First-principles data

With r²SCAN+rVV10, we obtain for NaNbV2O8 (space group Pnma) an average volume per atom of 14.5 Å³/atom.

Calculations on B4CrV (space group P6/mmm) with r2SCAN meta-GGA yield an average volume per atom of 7.9 Å³/atom.

With r²SCAN+rVV10, we obtain for GaInMgTe4 (space group I-4) an average volume per atom of 33.9 Å³/atom.

Calculations on B6Mo2U (space group Immm) (treated as non-magnetic) with r2SCAN meta-GGA yield an average volume per atom of 10.1 Å³/atom.

Calculations on B3Ru (space group P-6m2) with r2SCAN meta-GGA yield an average volume per atom of 8.2 Å³/atom.

With r²SCAN+rVV10, we obtain for RbPbCl3 (space group Amm2) an average volume per atom of 29.1 Å³/atom.

With r2SCAN meta-GGA, we obtain for BGdIr4 (space group P6/mmm) an average volume per atom of 15.5 Å³/atom.

As measured, F7K3N2O6Sb2 (C2/m) has a volume of 15.31 Å³/atom (diffraction). Calculations on F7K3N2O6Sb2 (space group C2/m) with r²SCANh yield an average volume per atom of 14.9 Å³/atom.